First-principles data

GFN1-xTB (tight binding) predicts that GaAlP2 (R3m) (R3m order with 38% unlike pairs) has a volume of 21.9 Å³/atom.
DFT (PBEsol) predicts that WVCN (Pmm2) has a volume of 9.4 Å³/atom.
PET-OMat-S (machine-learned potential) gives ordered In0.875Al0.125P0.25As0.75 (Pm) (under 6 GPa pressure) a volume of 25.5 Å³/atom.
rev-vdW-DF2 predicts that SiC (P6_3/mmc) has a volume of 14.6 Å³/atom. Experiment gives SiC (R3m) a volume of 10.33 Å³/atom (diffraction).